rhombohedral YBiSSe2 in #160, sheet, 2 layers by PBE+D3(BJ) -> mean distance to the nearest neighbour 2.785 Å, height between the outermost atoms 16.05 Å, mean spacing of the layers 9.451 Å
rhombohedral indium gallium sulfide InGaS3 in #155, (10-10)-oriented surface, 3.7 Å film by DFT-PBE -> calculated band gap 1.77 eV; vs observed: bulk InGaS3 (P61): band gap 2.73 eV (imaging spectroscopic ellipsometry)
MgAs2O6 in P42/mnm, (100) surface, 4.5 Å film by MACE-MPA-0 (machine-learned potential) -> surface energy 0.45 J/m2
cubic tin lead sulfide SnPb3S4 in #221 by DFT (LDA) -> volume 24.1 Å³/atom